HSE gives MgAl$_2$Se$_4$ (No. 121) (+3% biaxial strain in the (001) plane) a V/N of 26.2 Å³ per atom.
LAK gives L12 Fe$_3$Ga (No. 221) (-2% biaxial strain in the (001) plane) a V/N of 13.0 Å³ per atom. In experiments on unstrained Fe3Ga (Pm-3m), the volume is 12.45 Å³/atom (diffraction).
GGA-PBEsol gives SrRuIrSi2 (I-4m2) a V/N of 17.6 Å³ per atom.
MEAM (force field) gives Mn$_2$FeNi (No. 25) (at 4 GPa) a V/N of 11.6 Å³ per atom.
GGA-PBEsol predicts that TaWMo$_2$P$_4$ (No. 38) has a V/N of 14.5 Å³ per atom.
GGA-PBEsol predicts that SrPt$_3$Ga$_4$ (No. 123) has a V/N of 18.8 Å³ per atom.
optB88-vdW predicts that TaPd (No. 129) has a V/N of 16.7 Å³ per atom.
GGA-PBEsol predicts that ScAgCuSi (No. 216) has a V/N of 15.2 Å³ per atom.